Computed values

crystal & space group & case & functional & remark & result & experiment \\
\hline
ordered Hf$_{0.25}$Zr$_{0.25}$Ti$_{0.5}$O$_2$ & P-4m2, No. 115 & -0.8% biaxial strain in the (110) plane & AM05 & - & energy difference ΔE with respect to the unstrained lattice 0.907 meV/atom; half-trace of the in-plane stress tensor (compression negative) -1.454 GPa & - \\
1T-NbSe$_2$ & - & - & LDA & - & atomic volume 20.6 Å^3/atom & NbSe2 (P-6m2): volume = 21.56 Å³/atom (diffraction) \\
ordered K$_{0.5}$Li$_{0.5}$TaO$_3$ & Cmmm, No. 65 & - & r²SCAN & - & ΔE$_f$ -2.88 eV per atom & - \\
Sr$_2$TiRuO$_6$ (strontium titanium ruthenium oxide) & P4/mmm, No. 123 & at 1.5 GPa & PET-OMat-S (machine-learned potential) & - & atomic volume 12.2 Å^3/atom & - \\
InB$_2$As$_3$ & Cmc2$_1$, No. 36 & at 16 GPa & LDA & - & calculated energy gap 0.00 eV & - \\
Cs$_2$FCl & R-3m, No. 166 & - & r²SCAN & - & ΔE$_f$ -2.53 eV per atom & - \\
Sr2SbH & P4/mmm & on the lattice of Sr2SbF & GGA-PBEsol & - & lowest ω$_{opt}$(Γ) (< 0 if imaginary) 43.75 cm⁻¹ & - \\
Ga2AlAs3 & I-4m2 & - & GGA-PBE & - & bulk modulus K 63 GPa & - \\
intermetallic WNi$_2$Al & Fm-3m, No. 225 & - & GGA-PBE & - & density of states N(E) averaged over approximately E$_F$ ± 0.2 eV 0.669 states/eV per atom; Fermi-surface average of v$_F$ 3.822 10⁵ m/s; arithmetic mean of the Voigt and Reuss shear moduli 47.60 GPa; Young's modulus (Voigt–Reuss–Hill average) 132.9 GPa; elastic modulus C$_{11}$ 228.5 GPa; elastic modulus C$_{12}$ 203.6 GPa & - \\
Ca$_2$CuAsO$_4$ & P4/mmm, No. 123 & - & GGA-PBE & without LO-TO splitting & highest Γ-point phonon frequency 476 cm⁻¹ & - \\
WC & Cmcm & on the lattice of WB & GGA-PBE & - & density of states N(E) averaged over approximately E$_F$ ± 0.2 eV 0.435 states/eV per atom; Fermi-surface average of v$_F$ 6.333 10⁵ m/s & - \\
CuAlW$_2$O$_8$ (copper aluminum tungsten oxide) & C2/c, No. 15 & - & GGA-PBEsol & - & m$_h$* (harmonic average over directions) 2.489 m0 & - \\